Computed values

TaW2N3 (P4/mmm); r²SCAN; formation enthalpy: -0.64 eV per atom
rhombohedral LaBiMn$_2$O$_6$ (lanthanum bismuth manganese oxide) (R32); r²SCAN; calculated density: 7.74 g/cm³; signed distance to the hull of all other phases (positive above): 43 meV/atom; cohesive energy: 5.29 eV per atom; electronic DOS g(E$_F$): 0.12 per eV per atom
vacancy-ordered double perovskite cesium titanium(IV) iodide; an optimally tuned hybrid (PBE-based, with a spin-orbit correction); computed band gap indirectness (E$_{dir}$ − E$_g$) from the optimally tuned hybrid: 0.05 eV
rhombohedral Ca-La-Bi compound Ca$_3$LaBi$_3$ (R3c); r2SCAN+rVV10; calculated density: 6.46 g/cm³; signed distance to the hull of all other phases (positive above): -19 meV/atom; cohesive energy: 3.79 eV per atom
tetragonal ThMnZnGe$_2$ (thorium manganese zinc germanide) (P4$_2$/mmc); r²SCAN; formation enthalpy: -0.50 eV per atom
tetragonal LiBF$_4$ (lithium fluoroborate) (P$\bar{4}$2m); r2SCAN+rVV10; atomic volume: 11.0 Å3/atom [measured: LiBF4 (P3121): volume = 12.67 Å³/atom (200 K, diffraction)]
orthorhombic Ba1 Br1 O4 Re1 (Pmn2$_1$); r²SCAN; atomic volume: 19.6 Å3/atom
trigonal Ra$_2$BaCl$_6$ (radium barium chloride) (P$\bar{3}$m1); r2SCAN+rVV10; atomic volume: 34.0 Å3/atom
Li2VTeO6 (P1); r2SCAN+U; maximum local moment m$_{max}$: 0.76 Bohr magnetons; saturation magnetization: 0.00 T; ferromagnetic stabilization energy relative to the lowest competing magnetic order: -2 meV per magnetic atom
defect chalcopyrite zinc indium telluride; HSE06 with spin-orbit coupling; computed energy gap: 1.38 eV [measured: band gap = 1.4 eV (roughly, a direct gap, at an unstated temperature, by optical absorption)]
LiNbO3-type gallium iron oxide; r2SCAN+rVV10; net magnetization: 0.00 μB/atom [measured: FeGaO3 (orthorhombic Pc2_1n, Pna21): saturation moment per atom = 0.09 μB (ceramic, 5 K, vibrating sample magnetometry)]
trigonal TlCrTe$_2$ (thallium chromium telluride) (P$\bar{3}$m1); r2SCAN+rVV10 (remark: the magnetic order is undecided); maximum local moment m$_{max}$: 3.25 Bohr magnetons; saturation magnetization: 0.00 T; absolute DOS spin polarization at E$_F$: 0.0 %; ferromagnetic stabilization energy relative to the lowest competing magnetic order: -1 meV per magnetic atom
tetragonal Ba$_3$BiMnF$_5$ (barium bismuth manganese fluoride) (P4/nmm), double counting: following, kelvin: 600; PBEsol+DMFT at 600 K, paramagnetic; DMFT-calculated electronic gap of the paramagnet: 1.1 eV; largest dynamically screened local magnetic moment along a single axis in the paramagnetic phase (DMFT): 4.7 Bohr magnetons; maximum instantaneous local moment along a single axis (DMFT): 4.76 Bohr magnetons
monoclinic Ba$_2$Cu$_4$Zr$_3$S$_{10}$ (barium copper zirconium sulfide) (C2/m), temperature: 300; PET-OMAD, anharmonic (SCPH), static frequency at 300 K (on a structure that the potential relaxed and DFT didn't); static SCPH frequency of the lowest zone-center optical mode at room temperature using an MLIP: 36 cm-1
orthorhombic La-Ag-Au compound LaAgAu (Pnma); PBEsol, at 300 K with vibrations; mean atomic volume at room temperature from the PBEsol functional with lattice vibrations: 23.48 Å3/atom
Ruddlesden-Popper K$_3$Zn$_2$F$_7$; r²SCAN; shear modulus μ: 28 GPa; Young's modulus of elasticity: 74 GPa